Computed values

| Formula | Symmetry | System | Functional | Calculated E<sub>g</sub> [eV] | measured |
|---|---|---|---|---|---|
| PbAl2ZrO6 | Imm2 | - | LAK | 2.92 | - |
| rhombohedral LaFeS<sub>3</sub> | No. 160 | P = 3 GPa | DFT-PBE | 0.00 | - |
| HfZrO4 | P21 | +0.8% biaxial strain in the (100) plane | revPBE | 3.69 | - |
| tetragonal In<sub>2</sub>GaAlAs<sub>4</sub> | No. 115 | constrained to the In<sub>2</sub>GaAlSb<sub>4</sub> lattice | B3PW91 | 0.00 | - |
| cubic perovskite lead hafnate | - | - | HSE06@PBE | 3.52 | PbHfO3 (perovskite, Pbam): band gap = 3.4 eV (optical measurement) |
| cubic Ga<sub>2</sub>O<sub>3</sub> (gallia) | No. 206 | - | PBE0@PBE | 4.48 | Ga2O3 (phase not stated): band gap = 4.6 eV (probably optical gap) |
| orthorhombic ZrTiO<sub>4</sub> (zirconium titanate) | No. 31 | under uniaxial strain of +3% in the [100] direction | LDA+U | 3.43 | unstrained ZrTiO4 (alloy, Pbcn): band gap = 3.65 eV (diffuse reflectance at room temperature) |
| Ga3PAs2 | P63mc | - | HSE06@PBE | 1.29 | - |
| moissanite-6H (silicon carbide) | - | initial structure: P63mc, variant 1 | GW (G0W0@PBE) | 2.86 | band gap = 3.03 eV (6H, 300 K) |
| orthorhombic silicon disulfide | No. 72 | (001) biaxial strain, ε = +2.4% | GW (G0W0@PBE) | 4.56 | - |
| tetragonal WReO<sub>6</sub> | No. 123 | +2.4% shear deformation between [001] and [100] | rev-vdW-DF2 | 0.00 | - |
| rhombohedral SrPbF<sub>4</sub> | No. 166 | (0001) biaxial strain, ε = +1% | HSE06@PBE | 6.01 | - |